DFT (r2SCAN) gives tetragonal LaCo₂B₂ in I4/mmm, no. 139 (+3% uniaxial deformation along [001], cell otherwise fixed) a calculated E_gap of 0.00 eV. As measured, unstrained LaCo2B2 (I4/mmm) has a band gap of 0 eV (metallic, no gap).

DFT (r2SCAN) gives rhombohedral VMoBr₆ in R-3, no. 148 (remark: doubtful: the gap is so narrow that the bands may be crossed or inverted) a calculated E_gap of 0.11 eV.

hybrid DFT (HSE06) predicts that hexagonal BaHSeI in P6₃mc, no. 186 (in the unit cell of BaHSI) has a calculated E_gap of 4.33 eV.

TM gives orthorhombic Ti₆W₅Al in Immm, no. 71 (uniaxial [100] strain of +1.5%) a calculated E_gap of 0.00 eV.

WC predicts that rock-salt rubidium fluoride (+2% uniaxial deformation along [001], cell otherwise fixed) has a calculated E_gap of 5.65 eV. In experiments on unstrained RbF (Fm-3m), the band gap is 10.4 eV.

TASK predicts that trigonal MgHg₄S₅ in P3m1, no. 156 has a calculated E_gap of 0.60 eV.

WC predicts that tetragonal Ca₂TaO₄ in I4/mmm, no. 139 (in the unit cell of Sr₂TaO₄) has a calculated E_gap of 0.00 eV.

hybrid DFT (HSE06) predicts that tetragonal Ti₅Nb₄Ir in P4/mmm, no. 123 (remark: doubtful: it relaxed to a cell whose proportions differ from the given one's by over 8%) has a calculated E_gap of 0.00 eV.

HSE03+SOC gives tetragonal La₃AuN₃ in P4/mmm, no. 123 (uniaxial [100] strain of +0.75%) a calculated E_gap of 0.00 eV.

hybrid DFT (HSE06) gives rhombohedral Fr₂Cu₂Br₃Cl₃ in R-3m, no. 166 a calculated E_gap of 0.00 eV.

DFT (r2SCAN) predicts that HgMgSe2 in Cmc21 (on the lattice of CdMgSe2) has a calculated E_gap of 0.92 eV.

DD-r²SCANH gives monoclinic In₂GaAl₅N₈ in Cm, no. 8 a calculated E_gap of 3.77 eV.

DFT (r2SCAN) predicts that K2InYI6 in R3 has a calculated E_gap of 2.87 eV.

DFT (PBEsol) gives orthorhombic LaIrGaSi in Cmcm, no. 63 a calculated E_gap of 0.00 eV.

HSE06+D3(BJ) predicts that monoclinic TeSe₃O₈ in Pm, no. 6 has a calculated E_gap of 4.79 eV.

TASK predicts that monoclinic SbOI₃ in C2/m, no. 12 has a calculated E_gap of 0.00 eV.

hybrid DFT (HSE06) gives Mo2IrAg2Pt3 in Pmm2 (-2% uniaxial strain along [001]) a calculated E_gap of 0.00 eV.

PBE0 predicts that hexagonal K₄Na₂SbBi in P-6m2, no. 187 (uniaxial [1-100] strain of -1.2%) has a calculated E_gap of 1.21 eV.

PBEsol+DMFT gives cubic NbNi₄Co in F-43m, no. 216 a calculated E_gap of 0.00 eV.

rSCAN predicts that gamma-zirconium monohydride (biaxial ε_∥ = -0.8%, (001) plane) has a calculated E_gap of 0.00 eV.

PBE0 gives epsilon-FeSi in P213 (at 4 GPa) a calculated E_gap of 1.95 eV. Measurements on FeSi (B20 (ε), P213) at ambient pressure find a band gap of 0.05 eV.

RS-DDH predicts that monoclinic C₆H₈N₂O₂ in P2₁/c, no. 14 (biaxial ε_∥ = -1.2%, (001) plane) has a calculated E_gap of 4.43 eV.

DD-r²SCANH predicts that trigonal Sn₂BO₃Br in P321, no. 150 (in the unit cell of Pb₂BO₃Br) has a calculated E_gap of 4.19 eV.

hybrid DFT (HSE06) predicts that triclinic Cu₃AgPb₂Te₆ in P1, no. 1 has a calculated E_gap of 0.00 eV.